- Ba2ZrSnO6 (P4/mmm), +1% biaxial strain in the (001) plane, other dimensions held: PBE computed E<sub>g</sub> (direct) 2.499 eV [measured: unstrained BaZr0.5Sn0.5O3 (alloy, Pm-3m): band gap 4.2 eV (UV-vis diffuse reflectance at room temperature)]
- hawleyite (cadmium sulfide), at 2 GPa: HSE06 computed E<sub>g</sub> (direct) 2.268 eV [measured: CdS (sphalerite, F-43m) at ambient pressure: band gap 2.42 eV (298 K)]
- InYN<sub>2</sub> (R-3m): GW (G0W0 from PBE) computed E<sub>g</sub> (direct) 2.598 eV
- antifluorite Li2Te (Fm-3m), at 6 GPa: PBEsol computed E<sub>g</sub> (direct) 3.814 eV